## SrNi(CN)2 (R-3m, no. 166)
r²SCAN results
enthalpy of formation: -0.25 eV per atom

## Li2RhF6 (P42/mnm)
r²SCAN results
enthalpy of formation: -2.42 eV per atom

## Cs3Sn2Br7 (I4/mmm, no. 139)
HSEsol results
computed energy band gap: 1.16 eV

## ordered Rb0.5Na1.5PtC2 (Pm, no. 6)
r2SCAN+rVV10 results
net magnetic moment μ: 0.00 μB per atom

## RbAuF4 (I4/mcm, no. 140)
r²SCAN results
ε∞ (r2SCAN): 2.16

## TiOsSi (Ima2, no. 46)
r²SCAN results
net magnetic moment μ: 0.00 μB per atom

## CoMn2F6 (C2/m, no. 12)
r2SCAN+U results
net magnetic moment μ: 0.78 μB per atom

## D022 HfGa3 (I4/mmm, no. 139)
r²SCAN results
enthalpy of formation: -0.41 eV per atom
lab value: formation enthalpy = -169.6 kJ/mol (298 K, direct synthesis calorimetry)

## Mg3Mn2VO6 (C2/m)
PBE+U results
net magnetic moment μ: 0.00 μB per atom

## K3W2Cl9 (P6_3/m, no. 176)
HSEsol results
computed energy band gap: 2.22 eV

## Ba2VWO6 (Fm-3m, no. 225)
r2SCAN+U results
computed direct band gap: 0.62 eV

## TaW6Os2Ga (R3m, no. 160)
r²SCAN results
shear modulus: 150 GPa
E: 386 GPa